DFT results

Compound	Space group	Case	Theory	Remark	Ionization energy [eV]	experimental value
karrooite (magnesium dititanate)	-	(001) surface plane, 5.1 Å thick layer	LDA	-	6.3	-
rock-salt ScN	Fm-3m	(001) surface, 11.3 Å film	PBE	-	3.6	-
orthorhombic cadmium antimonide(010)	#61	4.1 Å thick layer	HSE06	-	4.9	-
HfZrO4	P21/m	(010) surface, 5.4 Å film	LDA	-	6.1	-
orthorhombic Mg₃SSeTe(100)	#44	4.3 Å thick layer	HSE06	doubtful: the cells may differ in a second way, such as a distortion that only some of them made, so their differences needn't come from the stated change	6.0	-
rhombohedral Zn₂Hg₂BeTe₅(112̄0)	#160	6.6 Å thick layer	PBE	-	5.2	-
orthorhombic AuHO₂	#31	two-dimensional structure, N = 3 layers	LDA	doubtful	6.9	-
alpha-bismuth selenide	-	two-dimensional structure, N = 2 layers	HSE06@PBE	-	5.8	-
SnGe2	P3m1	(11-20) surface, 6.4 Å film, hydrogen-capped	PBE	-	4.7	-
monoclinic CdMgCl₂Br₂	#8	two-dimensional structure, N = 2 layers	PBEsol+D3(BJ)	doubtful	7.4	-
Sn₂SeS₃	-	neutral S vacancy (VS) in a sheet, 36-atom simulation cell	LDA	doubtful	5.8	-
wurtzite GaSb	P63mc	(10-10) surface, 15.2 Å film	LDA	-	4.7	GaSb (F-43m): ionisation energy 4.91 eV
CaZn2As2	P-3m1	(10-11) surface, 6.4 Å film	HSE06@PBE	-	5.2	-
trigonal GaAl₂B₃N₃P₃(101̄0)	#157	14.3 Å thick layer	PW91	-	4.9	-
monoclinic Al₆P₄SbAs(010)	#8	11.9 Å thick layer	PBEsol	-	5.1	-
monoclinic zirconium disulfide(010)	#14	6.3 Å thick layer	PBE	-	4.4	ZrS2 (P-3m1): ionisation energy 6.9 eV (single crystal, (001) face, photoemission threshold)